First-principles data

formula & space group & system & measured & functional & remark & result \\
\hline
chalcopyrite InCuTe$_{2}$ & - & - & volume = 29.33 Å³/atom (diffraction) & GGA-PBE & - & volume per atom 31 Å3/atom \\
SnPb$_{2}$Se$_{3}$ & Fmmm, no. 69 & - & - & PET-OMAD-S (machine-learned potential) & - & volume per atom 28 Å3/atom \\
ordered CuAl$_{0.5}$Ga$_{0.5}$S$_{2}$ & I$\bar{4}$, no. 82 & -1% isotropic strain within the (001) plane & - & PBE+D3 & - & hole effective mass (harmonic mean over directions) 0.528 m0 \\
CsLiPb2Cl6 & P4/mmm & at 6 GPa & - & GGA-PBE & - & electron band mass 0.39 m0 \\
PtPdSi2 & Pmn21 & -3% biaxial strain in the (001) plane & - & GGA-PBEsol & - & N(E) within ~0.2 eV of E$_{F}$ 0.258 states/eV per atom \\
Zr$_{2}$AlKO$_{6}$ & P4/mmm, no. 123 & - & - & MACE-MPA-0 (machine-learned potential) & - & volume per atom 14 Å3/atom \\
NbWS$_{2}$Te$_{2}$ & - & 2D sheet & - & GGA-PBE & doubtful & WF 4.7 eV \\
TiSiC$_{2}$ & P6$_{3}$mc, no. 186 & -1% isotropic strain within the (0001) plane & - & GGA-PBE & - & computed E$_{g}$ (direct) 0.904 eV \\
NiCo$_{2}$Cu & R$\bar{3}$m, no. 166 & - & - & GGA-PBE & - & Drude ħω_p (c-axis component) 5.577 eV; ρ × λ (directional average) 6.444 10⁻¹⁶ Ω m²; resistivity–mean free path product in the basal plane 5.523 10⁻¹⁶ Ω m²; ρλ product along [001] 9.667 10⁻¹⁶ Ω m² \\
Ba2CrVO6 & Fm-3m & - & - & PBE+U & - & volume per atom 13 Å3/atom \\
ordered Hf$_{0.5}$Ti$_{0.5}$Si$_{0.75}$Ge$_{0.25}$ & Pm, no. 6 & shear strain of +3.6% between the [001] and [010] directions & - & GGA-PBE & - & average nearest-neighbor distance 2.544 angstrom; minimum distance from Ge to its nearest neighbors 2.539 angstrom; maximum distance from Ge to its first-shell neighbors 2.897 angstrom \\
Eu$_{2}$Ho$_{2}$C$_{5}$ & Pbam, no. 55 & - & - & PBE+U & 4f levels left out & computed band gap on the k-point mesh, which may exceed the true gap (0 if below 0.1 eV) 0.00 eV \\
TiSi3O8 & Cmmm & -0.8% biaxial strain in the (100) plane & - & LDA & - & hole effective mass (harmonic mean over directions) 1.524 m0 \\
ordered In$_{0.5}$Al$_{0.5}$P$_{0.5}$Sb$_{0.5}$ & Pmm2, no. 25 & - & - & LDA & - & volume per atom 26 Å3/atom \\
cinnabar-phase CdTe & - & -1.5% isotropic strain within the (0001) plane & unstrained CdTe (F-43m): volume = 34.01 Å³/atom (diffraction) & MACE-MPA-0 (machine-learned potential) & - & volume per atom 32 Å3/atom \\
ScYN$_{2}$ & P4/mmm, no. 123 & - & - & HSE & - & computed energy gap 0.9 eV \\
NiPtFeMn & Pmmm, no. 47 & under uniaxial strain of +1.5% in the [001] direction & - & GGA-PBEsol & - & volume per atom 12 Å3/atom \\
LaBiO$_{3}$ & R3c, no. 161 & - & - & CHGNet 0.3.0 (machine-learned potential) & - & volume per atom 17 Å3/atom \\
SnSrLi$_{2}$S$_{4}$ & I$\bar{4}$2m, no. 121 & under uniaxial strain of +1.2% in the [100] direction & - & GGA-PBE & doubtful & electron band mass 0.48 m0 \\
SnSi2C3 & P3m1 & -2% biaxial strain in the (0001) plane & - & RPBE+D3 & - & volume per atom 12 Å3/atom \\
ordered Ta$_{0.5}$Nb$_{0.5}$Ru & P4/mmm, no. 123 & -3% isotropic strain within the (100) plane & - & GGA-PBEsol & doubtful & average electron speed at the Fermi level 3.404 10⁵ m/s; total energy per atom referenced to zero strain 35.44 meV atom⁻¹ \\
CoTiSi & P$\bar{6}$2m, no. 189 & under uniaxial strain of +1% in the [1$\bar{1}$00] direction & - & GGA-PBEsol & - & unit-cell edge length a 5.998 angstrom; cell length c 3.666 angstrom; density 5.918 g cm⁻³; average nearest-neighbor distance 2.391 angstrom; minimum distance from Si to its nearest neighbors 2.307 angstrom; maximum distance from Si to its first-shell neighbors 2.595 angstrom \\
TiSnBa$_{2}$O$_{6}$ & P4/mmm, no. 123 & P4/mmm starting geometry & - & GGA-PBE & - & unit-cell edge length a 5.784 angstrom; cell length c 4.113 angstrom; density 6.484 g cm⁻³; average nearest-neighbor distance 2.189 angstrom; smallest separation between any tin atom and another atom 2.056 angstrom \\
GaInScN$_{3}$ & Imm2, no. 44 & - & - & LDA & doubtful: it includes the strain energy of another functional's geometry & ΔH$_{f}$ -0.9 eV per atom \\